crystal, space group, case, functional, bulk elastic modulus [GPa], expt.
InAs, Pa-3, -, r2SCAN meta-GGA, 56, InAs (F-43m): bulk modulus 61 GPa
TaNbSb2, Imm2, -, PET-MAD-S 1.6 (machine-learned potential), 119, -
HfMoN2F2, P-4m2, -, DFT (PBEsol), 235, -
TiSi, Cmmm, -, PET-MAD-S 1.6 (machine-learned potential), 133, -
tau-AlMn, -, -, DFT (PBE), 131, -
FeCo, Pm-3m, fixed TiCo cell, DFT (PBE), 91, unstrained FeCo (Pm-3m): bulk modulus 188 GPa (300 K)
Sr2HfRuO6, P4/mmm, -, SevenNet-0 (machine-learned potential), 155, -
B2 YIr, -, -, r2SCAN meta-GGA, 140, -
Cu3FeSb2, P4mm, -, MACE-MPA-0 (machine-learned potential), 86, -
GaSc4N5, R-3m, -, DFT (PBE), 199, -
ScZn2, I4/mmm, -, DFT (PBEsol), 85, -
Hg2STe, P3m1, -, PET-OMAD-S (machine-learned potential), 47, -